First-principles data

compound, space group, case, functional, volume [Å³ per atom], experimental value
Ga2AlPAs2, "I-4m2, No. 119", (001) in-plane biaxial strain of +3%, r2SCAN meta-GGA, 22.8, -
Ti2ZrTaSi4, "Pm, No. 6", -, DFT (PBE), 15.7, -
Na2NiO2, "Cmc2_1, No. 36", -, DFT (PBE), 12.2, volume = 11.84 Å³/atom (diffraction)
MgAl, "Fd-3m, No. 227", -, PET-OMat-S (machine-learned potential), 19.5, -
In2PbHfO4, "P-3m1, No. 164", -, DFT (PBEsol), 20.4, -
C14 NbCo2, -, -, SevenNet-0 (machine-learned potential), 12.8, NbCo2 (Fd-3m): volume = 12.95 Å³/atom (diffraction)
ZrSi3C2Ge2, "R3m, No. 160", pressure: 2.5 GPa, PET-OMAD-S (machine-learned potential), 14.6, -
Pb2TiSnO6, "Pmm2, No. 25", (001) in-plane biaxial strain of +0.75%, SevenNet-l3i5 (machine-learned potential), 13.8, -